Computed values

With optB86b-vdW, we obtain for cotunnite-type CaH2 (Pnma) a calculated largest gap near EF of 3.111 eV and a calculated occupied-unoccupied gap of 3.111 eV.

With HSE06@PBE, we obtain for the V(S)⁰ defect in Ag₂GaAlS₄ (I4̄, #82) (32-atom cell) a calculated largest gap near EF of 2.294 eV and a calculated occupied-unoccupied gap of 2.294 eV.

Calculations on Si₅GeN₈ (Pm, #6) with r2SCAN yield a calculated largest gap near EF of 4.674 eV and a calculated occupied-unoccupied gap of 4.674 eV.

Calculations on the V(Se)⁰ defect (site 3 of 4) in WMo₃Se₈ (Pmm2, #25) (24-atom cell) with r2SCAN yield a calculated largest gap near EF of 0.291 eV and a calculated occupied-unoccupied gap of 0.291 eV.

With PBEsol, we obtain for the V(O)⁰ defect (next to 3 Al and 1 Mg) in MgCdAl₄O₈ (F4̄3m, #216) (28-atom cell) a calculated largest gap near EF of 1.816 eV and a calculated occupied-unoccupied gap of 1.816 eV.

Calculations on Ga₃Al₂As₅ (R3m, #160) with r2SCAN yield a calculated largest gap near EF of 1.363 eV and a calculated occupied-unoccupied gap of 1.363 eV. Measurements on Al0.40Ga0.60As (alloy, F-43m) find a band gap of 1.92 eV (film, 296 K, band-edge photoluminescence peak energy, composition by AES).

Calculations on a neutral Mg interstitial in wurtzite MgO (P63mc) (36-atom cell) with PBEsol yield a calculated largest gap near EF of 3.018 eV and a calculated occupied-unoccupied gap of 0.000 eV. In experiments on undoped MgO (rocksalt, Fm-3m), the band gap is 7.5 eV (direct).

Calculations on the As(C) defect in carbon (R3̄m, #166) (under +0.5% of biaxial strain in the (111) plane, 1 in 32) with GFN1-xTB (tight binding) yield a calculated largest gap near EF of 3.257 eV and a calculated occupied-unoccupied gap of 0.000 eV. Measurements on undoped C (diamond, Fd-3m) find a band gap of 5.3 eV (300 K).

With PBE, we obtain for the B(Si) defect in disilicon dinitride oxide (Cmc2₁, #36) (1 in 12) a calculated largest gap near EF of 4.960 eV and a calculated occupied-unoccupied gap of 0.070 eV.

With LDA (VWN), we obtain for the N(O) defect (site 4 of 8) in MgZn₃O₄ (Pm, #6) (12.5% N) a calculated largest gap near EF of 0.791 eV and a calculated occupied-unoccupied gap of 0.000 eV. As measured, Mg0.25Zn0.75O (alloy, wurtzite, P63mc) has a band gap of 3.8 eV (film, 300 K, optical absorption).

Calculations on the B(S)⁰ defect (site 1 of 4) in BaB₂S₄ (Cc, #9) (28-atom cell) with HSE06@PBE yield a calculated largest gap near EF of 1.271 eV, a calculated occupied-unoccupied gap of 1.227 eV, a net spin magnetisation per cell of 1 μ_B and a maximum local spin moment of 0.106 μ_B.

With PBEsol, we obtain for the Si(C) defect in CaCdC₂O₆ (R3̄, #148) (1 in 8) a calculated largest gap near EF of 3.223 eV and a calculated occupied-unoccupied gap of 3.223 eV.